With HSE06, we obtain for LaCuTeSe (P21/c, monoclinic) a theoretical E_gap of 1.02 eV.

Calculations on Cu(SCN)2 (P-1) with HSE06 yield a theoretical E_gap of 2.27 eV. Experiment gives Cu(SCN)2 (P-1) a band gap of 1.3 eV (triclinic chain structure, powder, diffuse reflectance).

With DD-r2SCANH with spin-orbit coupling, we obtain for Zr2TiO6 (zirconium titanium oxide) (P42/mnm, tetragonal) a theoretical E_gap of 4.68 eV.

Calculations on LiCa4Ga (F-43m) with r2SCAN yield a theoretical E_gap of 0.00 eV.

With r2SCANh, we obtain for Mg4TiN4 (P-1) a theoretical E_gap of 2.87 eV.

With r2SCAN+rVV10, we obtain for C49 TiSi2 (Cmcm, orthorhombic) a theoretical E_gap of 0.00 eV. Experiment gives it a band gap of 0 eV (C49, metallic, no gap).

Calculations on RuMo2Se4 (P-1) with r2SCAN+rVV10 yield a theoretical E_gap of 0.55 eV. Measurements on RuMo2Se4 (Chevrel phase, R-3) find a band gap of 1.3 eV.

Calculations on HgSnS3 (mercury tin sulfide) (C2221, orthorhombic) with HSE06 yield a theoretical E_gap of 2.06 eV.